Calculated properties

According to r2SCAN-L, the Hf-Zr-Co compound Hf2ZrCo (Cmc21) has a density of electronic states g(E) within roughly 0.2 eV on either side of the Fermi level of 1.263 states/eV per atom. According to MACE-MPA-0+D3(BJ) (machine-learned potential), thortveitite (scandium pyrosilicate) (under 10 GPa pressure) has a V/N of 11.0 A^3/atom. When Sc2Si2O7 (C2/m) at ambient pressure is measured, the volume is 11.47 Å³/atom (diffraction). At the PBEsol level, indium scandium aluminum nitride (InSc2Al4N7) (R3m) shows a V/N of 12.2 A^3/atom. According to HSE06, LaSn2TaO6 (Fm-3m) has a calculated smallest direct gap of 2.285 eV and a median ħω of optical transitions of 5.610 eV. According to r2SCAN, AgAlGeS4 (C2) has a calculated smallest direct gap of 1.888 eV. According to r2SCAN, NiPd5Si3 (I-4m2) (-1% uniaxial strain along [100]) has a V/N of 14.8 A^3/atom. According to vdW-DF-cx, lanthanum palladium phosphide (La2PdP2) (P63/mmc) (under 1.5 GPa pressure) has a density of electronic states g(E) within roughly 0.2 eV on either side of the Fermi level of 0.292 states/eV per atom. According to PBEsol, HfAuZn4 (P6/mmm) has a density of electronic states g(E) within roughly 0.2 eV on either side of the Fermi level of 0.349 states/eV per atom.